Simulation summary

crystal; symmetry; case; measured; method; remark; result
monoclinic ScIn3Se4Te2; Cm, monoclinic; -; -; MACE-MPA-0+D3(BJ) (machine-learned potential); without LO-TO splitting; top optical phonon 237 cm⁻¹
Tl3VSe4; I-43m; +3% biaxial strain in the (111) plane; unstrained Tl3VSe4 (I-43m): highest zone-centre phonon = 366 cm⁻¹ (at 300 K, by Raman spectroscopy); r2SCAN; without LO-TO splitting; top optical phonon 374 cm⁻¹
rhombohedral ordered In0.75Ga0.25Se0.5S0.5; R3m, rhombohedral; -; -; r²SCAN+D3(BJ)-ATM; -; volume 26.9 Å³ per atom
tetragonal SrLa2AlN; P4/mmm, tetragonal; -; -; MACE-MPA-0 (machine-learned potential); -; volume 26.4 Å³ per atom
rhombohedral InBSb2; R3m, rhombohedral; -; -; PBEsol; without LO-TO splitting; top optical phonon 609 cm⁻¹
tetragonal Al4NP3; P-4m2, tetragonal; -; -; PBEsol; -; energy of formation -0.63 eV per atom
ZnHgSeTe; P3m1; -1.5% biaxial strain in the (001) plane; -; r2SCAN; -; volume 28.4 Å³ per atom
BaIrNiAu; R3m; -; -; HSE12+SOC; -; "density of states within about 0.2 eV of the Fermi level 0.230 states/eV per atom; mean Fermi velocity 7.226 10⁵ m/s"
orthorhombic HgTe; C222, orthorhombic; -; -; PBEsol; -; density of states within about 0.4 eV of the Fermi level 0.084 states/eV per atom
KAs; Cmcm; -; KAs (P212121): volume = 34.11 Å³/atom (diffraction); PET-OMat-S (machine-learned potential); -; volume 32.4 Å³ per atom
Cd6Te5Se; Cm; +2.25% biaxial strain in the (010) plane, other dimensions held; -; r2SCAN; without LO-TO splitting; top optical phonon 159 cm⁻¹
tetragonal In5Ga2Sb7; I-4m2, tetragonal; -; -; PBEsol; without LO-TO splitting; top optical phonon 204 cm⁻¹
Tl2VF6; Fm-3m; +0.8% uniaxial strain along [111]; -; PBEsol+SOC; -; calculated band gap 0.00 eV
trigonal CaAs2O6; P-31m, trigonal; -; -; r2SCAN; -; energy of formation -1.98 eV per atom
orthorhombic La2PdCu; Amm2, orthorhombic; -; -; HSE06; -; "density of states within about 0.2 eV of the Fermi level 0.772 states/eV per atom; mean Fermi velocity 3.774 10⁵ m/s"
monoclinic W2SeSO8; Cm, monoclinic; -; -; r2SCAN; -; highest zone-centre vibration of the computed cell 1005 cm⁻¹